c-In2O3, antimony at the indium position (Sb_In) (site 1 of 2), substitution level 1/16 by HISS => theoretical largest gap near EF 2.219 eV, theoretical energy gap between occupied and unoccupied states 1.610 eV; vs expt.: undoped In2O3 (Ia-3): band gap = 2.95 eV (ceramic, diffuse reflectance)
hexagonal GeSb4Te7, rhenium at the antimony position (Re_Sb) (site 1 of 2), substitution level 1/12 by GGA-PBEsol (remark: doubtful) => total spin magnetic moment of the cell 0.434 μB, largest atomic spin magnetic moment 0.205 μB
Np4AsP3 (Im-3m) by GGA-PBEsol => B0 114 GPa
NbPt2(110) (#71), 11.4 Å thick by r²SCAN+SOC => electronic density of states near the Fermi level (within about 0.2 eV) 0.654 states/eV per atom
Al2Sc3Zn4(001) (#12), 21.8 Å thick by GGA-PBEsol => theoretical band-gap energy 0.00 eV
Sn3GeSi2 (Cm), As substituting for Sn (site 2 of 6), 1 in 18 by r2SCAN meta-GGA => a-axis lattice constant 14.06 Å, lattice parameter b 4.277 Å, lattice constant c 12.11 Å, average distance from the impurity site to the 4 nearest atoms 2.535 Å, relative change in volume per atom -0.385 %
antifluorite CMg2, germanium at the magnesium position (Ge_Mg), substitution level 1/32 by GGA-PBEsol (remark: doubtful: the moment doesn't fit the electron count, so bands are partly filled on this k-mesh) => total spin magnetic moment of the cell 0.917 μB, largest atomic spin magnetic moment 0.009 μB
L12 Cu3Pd (#221), chromium at the palladium position (Cr_Pd), substitution level 1/8 by r2SCAN meta-GGA => substitution energy E_sub 1.05 eV
Mg2HfZrNi4 (Cmmm) by r2SCAN meta-GGA => crystallographic density Dx 7.719 g/cc, average nearest-neighbor distance ⟨dNN⟩ 2.674 Å, average distance from Zr to its 14 nearest neighbors 2.866 Å, average distance from Hf to its 14 nearest neighbors 2.857 Å
C4MoNb2Ti (#119), neutral niobium antisite on the titanium site (Nb_Ti), 32 atoms per supercell by r2SCAN meta-GGA => electronic density of states near the Fermi level (within about 0.4 eV) 0.389 states/eV per atom
O2Pb (#62) by PBEsol+D3(BJ) => electronic density of states near the Fermi level (within about 0.4 eV) 0.538 states/eV per atom
CoNa2Se2 (#72), lithium at the cobalt position (Li_Co), substitution level 1/6 by DFT-LDA (remark: not the ground state) => electronic density of states near the Fermi level (within about 0.4 eV) 0.714 states/eV per atom, spin polarisation in the vicinity of the Fermi level -37.80 %, total spin magnetic moment of the cell 13.72 μB, largest atomic spin magnetic moment 2.043 μB
SrLa2AlO (P4/mmm), neutral Sr-on-Al antisite, 30-atom cell by MVS => electronic density of states near the Fermi level (within about 0.4 eV) 0.648 states/eV per atom
BaMg2Si2Sr (#99) by GGA-PBEsol => electronic density of states near the Fermi level (within about 0.4 eV) 0.170 states/eV per atom
Al2Au, (311) slab, approximately 13 Å thick, with Ga on the outermost Al sites by r2SCAN meta-GGA => work function φ 4.75 eV
NaCl-type AsIn, sulfur at the arsenic position (S_As), substitution level 1/16 by r2SCAN meta-GGA => substitution energy E_sub -1.41 eV
GeNiO3(11-20) (#148), 7.4 Å thick by GGA-PBEsol => largest atomic spin magnetic moment 1.568 μB
MgSc2SnO6 (P-3m1) by r2SCAN meta-GGA => mh* (harmonic average over directions) 1.895 m0
HfSnS2Te2 (P2/m), sheet, 2 layers by LDA+SOC (remark: doubtful) => work function φ 5.59 eV
AcF6Ga(11-20) (#166), 7.1 Å thick by GAM => CBM depth below vacuum 2.82 eV
BaF5IPb2(100) (#129), 9.0 Å thick by GGA-PBEsol => average nearest-neighbor distance ⟨dNN⟩ 2.430 Å, film thickness (nucleus to nucleus) 8.683 Å, minimum atomic pair distance r_min 2.167 Å
Co3Si (Fm-3m), neutral Si-on-Co antisite (next to 8 Co), 32-atom cell, Co-rich by HSE06 hybrid DFT (remark: doubtful: it includes the strain energy of another functional's geometry) => ΔEf -1.33 eV
ErGa4V2 (#139) by r2SCAN meta-GGA => electronic density of states near the Fermi level (within about 0.2 eV) 0.794 states/eV per atom, spin polarisation in the vicinity of the Fermi level -43.30 %, largest atomic spin magnetic moment 2.882 μB
V5Si (Cmmm), (100) surface, 6.1 Å film by r²SCAN+D3(BJ) => work function φ 4.96 eV